DFT results

formula & space group & case & theory & remark & result & observed \\
\hline
InAl3P3Sb & R3m & neutral Al vacancy (next to 1 P and 3 Sb), 32-atom cell & PBEsol+SOC & doubtful & net spin moment of the cell 0.975 μB & - \\
YScAsTe & Cm, No. 8 & - & rMS-RPBEl & - & density of states within about 0.4 eV of the Fermi level 0.415 states/eV per atom & - \\
Ca₂HgI₄ & R-3m, No. 166 & isolated sheet, 2L & r2SCAN+rVV10 & - & cleavage energy 0.2 J/m2 & - \\
Ni₄Al & I4/m, No. 87 & - & DFT-r2SCAN & - & formation energy -0.3 eV/atom & - \\
Ir₂Co₃Ag & P3m1, No. 156 & - & SevenNet-0 (machine-learned potential) & - & lowest optical phonon at the zone centre (negative if imaginary) 39.32 cm⁻¹ & - \\
Cs₂OsO₂F₄(010) surface & C2/m, No. 12 & 9.5 Å thick film & vdW-DF-cx & doubtful: it includes the strain energy of another functional's geometry & surface energy 0.4 J/m2 & - \\
Sr₂RhAuC & P4/mmm, No. 123 & - & PET-OMat-S (machine-learned potential) & - & elastic constant C44 13.84 GPa; Poisson's ratio (Hill average) 0.297; longitudinal speed of sound in a polycrystal 3.784 km/s; transverse speed of sound in a polycrystal 2.033 km/s; elastic Debye temperature 236.1 K & - \\
Pb2SeTe & P4/nmm & (001) surface, 12.6 Å film & DFT-PBEsol & - & theoretical smallest direct gap 0.490 eV & bulk PbSe0.5Te0.5 (alloy, Fm-3m): band gap = 0.3 eV (300 K, optical gap) \\